Computed values

Within r2SCAN+rVV10, Sm6Ni15Sb10 in P63/m is found to have an energy of formation of -0.64 eV per atom.
hexagonal RaHfSe3 in P6_3/mmc, no. 194 was studied in r2SCAN+rVV10, where its energy of formation equals -1.89 eV per atom.
TaPt2 in Cmcm was studied in revTPSS, where its energy of formation equals -0.74 eV per atom.
hexagonal DyHS in P6_3/mmc, no. 194 was studied in r2SCAN+rVV10, where its energy of formation equals -1.83 eV per atom.
hexagonal Hf2V3Si in P6_3/mmc, no. 194 was studied in r2SCAN meta-GGA, where its energy of formation equals -0.34 eV per atom.
Within DFT (PBEsol), Nb2SnB in P63/mmc is found to have an energy of formation of -0.49 eV per atom.
Within r2SCAN0, monoclinic Rb4Re2O9 in P2_1, no. 4 is found to have an energy of formation of -1.88 eV per atom.
Within r2SCAN+D4, rhombohedral TiS2 in R-3m, no. 166 is found to have an energy of formation of -1.51 eV per atom. Experimentally, TiS2 (P-3m1) has a formation enthalpy of -426.9 kJ/mol (powder, combustion calorimetry).